First-principles data

compound & symmetry & system & experiment & method & remark & result \\
\hline
24R-SiC & R3m & - & volume 10.37 Å³/atom (24-layer polytype, diffraction) & Tersoff (force field) & - & V/N 9.8 Å³/atom \\
Ca$_2$Cd$_2$AlAs & No. 174 & - & - & DFT-r2SCAN & - & average DOS within approximately ±0.4 eV of the Fermi level 0.246 states/eV per atom \\
ilmenite-type zinc metagermanate & - & - & - & DFT-PBE & - & Voigt–Reuss–Hill shear modulus 46.96 GPa; E$_{Hill}$ 128.5 GPa; elastic tensor component C$_{11}$ 324.1 GPa; elastic tensor component C$_{12}$ 142.2 GPa; elastic tensor component C$_{13}$ 82.40 GPa \\
Zr$_3$TaAl$_2$C$_2$ & No. 156 & +1.5% axial strain in the [0001] direction & - & DFT-r2SCAN & - & lattice parameter a 3.239 Å; lattice constant c 14.62 Å; mass density 6.659 g/cm³; mean nearest-neighbour distance 2.440 Å; minimum first-shell distance around C 2.205 Å; maximum first-shell bond length around carbon 2.305 Å \\
ZrSi$_5$N$_8$ & No. 82 & +0.75% (001) biaxial strain & - & PET-OMAD-S (machine-learned potential) & - & V/N 10.6 Å³/atom \\
ordered MoS$_{0.5}$Se$_{1.5}$ & - & two-dimensional structure & - & DFT-PBEsol & - & calculated direct band gap 1.495 eV \\
KCu$_4$Se$_3$ & No. 123 & - & - & r²SCAN+rVV10 & - & average DOS within approximately ±0.2 eV of the Fermi level 0.383 states/eV per atom \\
Gd$_2$ScNbO$_7$ & No. 74 & - & - & PBE+U & - & V/N 13.3 Å³/atom \\
ordered W$_{0.75}$Mo$_{0.25}$Se$_{1.5}$Te$_{0.5}$ & No. 25 & - & - & PET-OMat-S+D3(BJ) (machine-learned potential) & - & V/N 21.2 Å³/atom \\
TaIr$_2$WO$_8$ & No. 35 & - & - & DFT-PBE & doubtful: it includes the strain energy of another functional's geometry & ΔH$_f$ -1.63 eV atom⁻¹ \\
Ga$_3$PAs$_2$ & No. 8 & - & - & DFT-PBE & - & orientationally averaged effective hole mass (harmonic average) 0.107 m0 \\
TiSi2O6 & C2 & -0.5% biaxial strain in the (100) plane & - & DFT-PBE & - & ΔE vs. the undeformed cell 0.129 meV per atom; mean biaxial stress (tension positive) -0.304 GPa \\